Computed values

Formula; Space group; System; Functional; Remark; Total magnetic moment per atom [μB/atom]; expt.
YMnFeSi2; F222; -; r²SCAN; -; 0.65; -
Cr2MnSiSe6; R3, No. 146; +2% equibiaxial strain in (0001); HSE06; -; 1.10; -
Ir3Fe3Cu2; Cmmm; -3.6% biaxial strain in the (001) plane; PBEsol; -; 1.09; -
CuUP2; I4/mmm, No. 139; +4.5% equibiaxial strain in (001); v2-sregTM; -; 0.40; unstrained CuUP2 (I4/mmm): saturation moment per atom = 0.245 μB (single crystal, magnetisation)
Ga4Co2Fe; I4/mmm, No. 139; +2.4% equibiaxial strain in (001); PBEsol; -; 0.01; -
CoGaF6; R-3, No. 148; under uniaxial strain of -0.75% in the [0001] direction; HSE06; -; 0.50; -
Cr3Pb2As2O2; I-4m2, No. 119; -3% equibiaxial strain in (001); HSE06; doubtful: it relaxed to a cell whose proportions differ from the given one's by over 8%; 0.41; -
SrV2MoO8; C2/m; -2.25% biaxial strain in the (010) plane; mTASK; -; 0.17; -
CsKUBr6; F-43m; +1.5% biaxial strain in the (111) plane, other dimensions held; PBEsol; -; 0.22; -
VLiCs2I6; P-3m1, No. 164; -; HSE06; -; 0.20; -
UNBr (uranium nitride bromide); P4/nmm, No. 129; -; vdW-DF2; -; 0.67; -
Ni4Mn; I4/m, No. 87; -; HSE06; -; 1.38; Ni0.8Mn0.2 (alloy): saturation moment per atom = 0.43 μB (96 K, at elevated temperature, not extrapolated to 0 K, magnetization)